The (101̄0) face of Sn₂CGe (P6₃mc) (thickness t = 6.8 Å) was studied in DFT (PBE) (remark: doubtful: it includes the strain energy of another functional's geometry), where its surface energy γ equals 0.54 J m-2. Within PBEsol+D3(BJ), S substituting for Se (site 2 of 3) in Ga4TeSe3 (P3m1) (1 in 12) is found to have a calculated largest eigenvalue gap in the neighborhood of the Fermi level of 0.480 eV and a calculated occupied-unoccupied gap of 0.480 eV. Within WC, the (101̄0) face of NbMo₂ (P3̄m1) (thickness t = 10.5 Å) (remark: doubtful: the cells may differ in a second way, such as a distortion that only some of them made, so their differences needn't come from the stated change) is found to have a mean density of states in a window of roughly ±0.2 eV centred on E_F of 1.035 states/eV per atom. Within PET-MAD-S 1.6 (machine-learned potential), GaAl3PSb3 (Cm) is found to have a V/N of 26.9 A^3/atom. OsRu₃GeSn₃ (P1) was studied in DFT (PBE), where its formation energy from the elements equals 0.19 eV per atom. KCNS (Pbcm) was studied in r2SCAN+rVV10, where its V/N equals 20.2 A^3/atom. In experiments on it, the volume is 20.93 Å³/atom (diffraction). Within DFT (r2SCAN), the (0 1 0) face of marcasite-type osmium diphosphide (thickness t = 8.8 Å) is found to have an E_vac − E_VBM of 5.39 eV. Within DFT (r2SCAN), tetragonal SrTiO3 (I4/mcm) is found to have an elastic stiffness constant C44 of 84.38 GPa, a polycrystalline Poisson's ratio ν (Hill average) of 0.269, a longitudinal wave speed c_L in a polycrystal of 7.936 km/s, an isotropic aggregate V_S of 4.462 km/s and a Debye characteristic temperature from elastic data of 647.2 K. When it is measured, the Debye temperature is 515 K (single crystal, calorimetric, relaxation calorimetry). When SrTiO3 (Pm-3m) is measured, the Poisson's ratio is 0.23. When SrTiO3 (perovskite, Pm-3m) is measured, the longitudinal speed of sound is 8.03 km/s (isotropic aggregate value) and the transverse speed of sound is 4.778 km/s (298 K, Hill average of single-crystal elastic constants, ultrasonic pulse). Ba₃SrIn₄O₁₀ (P1) was studied in SevenNet-0 (machine-learned potential), where its V/N equals 17.3 A^3/atom. Within DFT (PBEsol), the (1 1 0) face of thortveitite-type cadmium diarsenate (C2/m) (thickness t = 10.9 Å) is found to have an electron affinity (EA) of 5.35 eV. The (11-20) surface of HfSiC2 (P3m1) (8.3 Å film) was studied in HSE06@PBE, where its E_vac − E_VBM equals 4.17 eV. WMo₂VSO₇ (Cm) was studied in PBE+D3(BJ), where its V/N equals 12.2 A^3/atom. Within DFT (PBE), a (110) film of NaCl (common salt) (≈8 Å thick, Na → K substitution at the outermost Na sites) is found to have an E_vac − E_VBM of 5.59 eV. Within DFT (PBE), the (0 0 1) face of PdTe₂ (palladium ditelluride) (Pa3̄) (thickness t = 6.8 Å) is found to have an electron affinity (EA) of 4.67 eV. Within Stillinger-Weber (force field), Zn₅Se₂Te₃ (R3m) is found to have a Hill-averaged shear modulus G_H of 28.07 GPa, a VRH Young's modulus of 74.26 GPa, an elastic stiffness constant C11 of 122.0 GPa, an elastic stiffness constant C12 of 57.42 GPa, an elastic stiffness constant C13 of 44.03 GPa and an elastic stiffness constant C33 of 99.37 GPa. Within DFT (PBE), the (0 1 0) face of CoNiSi₂ (Pmc2₁) (thickness t = 17.5 Å) is found to have a work function φ of 4.17 eV.